Computed values

When trigonal ordered In0.25Ga0.75Te0.375Se0.625 [P3m1, #156] (P = 0.5 GPa) is calculated with r2SCAN+D3(BJ), the volume is 27 Å³/atom. We ran DFT-LDA on cubic CdO [Fm-3m, #225] and found that its volume is 12 Å³/atom. As measured, it has a volume of 12.95 Å³/atom (diffraction).